Simulation summary

Formula	Space group	Case	Theory	Remark	Result	observed
In4Te2SeS	P3m1	+0.75% biaxial strain in the (0001) plane	HSE06@PBE	-	theoretical band gap 0.6 eV	-
trigonal CuGaOTe	P3m1	-	DFT-PBE	-	formation energy -0.4 eV per atom	-
rock-salt LiF	-	-0.5% (001) biaxial strain	DFT-r2SCAN	-	energy relative to the unstrained cell 0.352 meV/atom; mean in-plane stress, positive in tension -0.795 GPa	-
trigonal ZrPtSe4	P-3m1	-	PBE+D3(BJ)	-	lowest optical phonon at the zone centre (negative if imaginary) 34.19 cm⁻¹	-
rhombohedral ordered MgS0.6Se0.4	R3m	-	optB88-vdW	-	volume 25 Å³ per atom	-
GaAl3N4	P3m1	-	DFT-PBEsol	without LO-TO splitting	highest zone-center phonon frequency 806 cm⁻¹	-
monoclinic Ga3AlN2P2	Cm	uniaxial [010] strain of -0.8%	DFT-r2SCAN	-	lattice constant a 13.00 Å; lattice constant b 3.476 Å; lattice constant c 6.085 Å; density 4.447 g/cm³; mean distance to the nearest neighbour 2.059 Å; shortest distance from P to its first shell of neighbours 2.244 Å	-
fluorite-type CoSi2	Fm-3m	external pressure of 6 GPa	SCAN	-	theoretical band gap 0.0 eV	-
monoclinic Y2ScGaAlN5	Cm	uniaxial [100] strain of +0.75%	DFT-PBEsol	-	longest distance from Ga to its first shell of neighbours 2.213 Å; mean transverse strain -0.180 %	-
tetragonal AgInTe2	P-4m2	-	DFT-PBEsol	-	formation energy -0.2 eV per atom	AgInTe2 (I-42d): formation enthalpy = -115.1 kJ/mol, or -0.2982 eV/atom (powder, 298 K, solid-state EMF at 420-489 K)
orthorhombic Rb4NaFeO4	Pmmn	-	PBE+U	-	lattice constant a 7.621 Å; lattice constant b 9.077 Å; lattice constant c 6.611 Å	-
monoclinic ordered Si0.5Ge0.5	Cm	-	DFT-PBE	-	lattice constant a 20.57 Å; lattice constant b 3.965 Å; lattice constant c 6.856 Å; density 3.805 g/cm³; mean distance to the nearest neighbour 2.406 Å; β of the conventional cell 109.4 °	-
Zr2SnC MAX phase	P63/mmc	-	DFT (LDA)	-	density of states within about 0.2 eV of the Fermi level 0.378 states/eV per atom	-
rhombohedral ordered InP0.5Sb0.5	R3m	-	DFT-PBE	-	volume 31 Å³ per atom	-
trigonal YLuO3	P3m1	+2.4% uniaxial deformation along [0001], cell otherwise fixed	DFT-PBEsol	doubtful	energy relative to the unstrained cell 3.965 meV/atom	-
Pb2TiSnO6	P4/mmm	-	DFT-PBE	doubtful	mean electron effective mass 0.76 electron masses	-
orthorhombic K2PbO2	Immm	-	DFT-PBEsol	-	density 4.701 g/cm³; mean distance to the nearest neighbour 2.523 Å; lattice constant a 3.591 Å; lattice constant b 5.295 Å; lattice constant c 11.79 Å; mean distance from the Pb site to its 4 nearest neighbours 2.441 Å	-
monoclinic CuGaCl2Br2	Cm	-	PET-MAD-S 1.6+D3(BJ) (machine-learned potential)	-	lowest optical phonon at the zone centre (negative if imaginary) 31.94 cm⁻¹	-
monoclinic ordered Mg0.25Zn0.75O	Pc	-	MACE-MPA-0 (machine-learned potential)	-	energy relative to the I-42m order 0.616 meV/atom	-
Ti3Mo3C2O4	P-3m1	-	vdW-DF-C09	-	theoretical band gap 0.0 eV	-
trigonal ordered Cd0.5Zn0.5O	P3m1	lattice parameters set to MgZnO2 values	BLYP	-	elastic constant C11 206.8 GPa; elastic constant C12 197.1 GPa; elastic constant C13 193.1 GPa; elastic constant C33 224.7 GPa; elastic constant C44 -49.91 GPa	-
α-MnTe	-	-3% (0001) biaxial strain	DFT-PBE	doubtful	density of states within about 0.2 eV of the Fermi level 0.104 states/eV per atom	-
trigonal ordered Mg0.375Zn0.625O	P3m1	ordering with P3m1 symmetry, 12% of pairs unlike	DFT-HSE06	doubtful: it includes the strain energy of another functional's geometry	energy relative to the P3m1 order with 38% unlike pairs 3.194 meV/atom	-
In3AlB2N6	Cm	at 10 GPa	PBE0@PBE	-	theoretical smallest direct gap 2.508 eV	-
CuAu-ordered Ga0.5Al0.5N	P-4m2	-2% (001) biaxial strain	RPBE	-	energy relative to the unstrained cell 7.566 meV/atom; mean in-plane stress, positive in tension -5.487 GPa	-
SnGePb4	P3m1	at 1 GPa	DFT-PBE	-	theoretical band gap 0.0 eV	-
orthorhombic LiCuI2	Pmn2_1	-	DFT-PBE	-	mean electron effective mass 0.25 electron masses	-
orthorhombic TiPb2O6	C222	-	DFT-r2SCAN	doubtful	hole mass (harmonic mean over directions) 8.408 m_e	-
CrHfCN	R3m	-	DFT-PBEsol	not the ground state	density 10.42 g/cm³; mean distance to the nearest neighbour 2.128 Å; lattice constant a 3.119 Å; lattice constant c 14.56 Å; mean distance from the Cr site to its 6 nearest neighbours 2.123 Å	-
Sn2GeS6	-	two-dimensional crystal	DFT-PBE	-	mean in-plane Young's modulus of the sheet 71.07 N/m	-
HgZnSe2	P3m1	+2% uniaxial strain along [0001]	SevenNet-l3i5 (machine-learned potential)	-	energy relative to the unstrained cell 2.338 meV/atom; uniaxial stress, positive in tension 1.387 GPa	-
tetragonal ordered Sn0.5Si0.5O2	P-42_1m	-	rigid-ion Morse (force field)	-	elastic constant C44 95.57 GPa; Poisson's ratio (Hill average) 0.290; longitudinal speed of sound in a polycrystal 8.441 km/s; transverse speed of sound in a polycrystal 4.591 km/s; elastic Debye temperature 705.9 K	-